DFT results

formula, symmetry, method, formation enthalpy [eV atom⁻¹], lab value
Ti3Cr3Si2B, P-62m, r²SCAN, -0.6, -
L12 ScAl3, Pm-3m, GGA-PBE, -0.5, "formation enthalpy -174 kJ/mol (L12 ordered cubic, 300 K)"
Rb2TiVF6, "C2/m, #12", r²SCAN+U, -3.1, -
P8S19, "R3, #146", r²SCAN+D4, -0.2, -
BaHgSi, P63/mmc, r²SCAN+rVV10, -0.5, -
TbScS3, "R32, #155", r²SCAN, -2.3, -
K4PdSn4, I222, r²SCAN, -0.4, -
Lu2S2ICl, P2/c, r²SCANh, -2.3, -
MnF2, Pmn21, r²SCAN+U, -2.9, "MnF2 (P42/mnm): formation enthalpy -189 kcal/mol (single crystal, 298 K)"
FeGe3O8, "P2/m, #10", r²SCAN+U, -1.7, -
Rb3NiPd2F9, P-3m1, PBE+U, -2.3, -
Mn6RhGa, "P4/mmm, #123", r²SCAN, -0.2, -
Rb3SiTe4, "Cmcm, #63", r²SCAN+rVV10, -0.8, -
Cu2FeF9, P-3m1, r²SCAN+U, -2.0, -
V3Ni3Sb2Te, "P3m1, #156", r²SCAN, -0.2, -
Li3CaMg2Bi3, "Imm2, #44", HSE, -0.6, -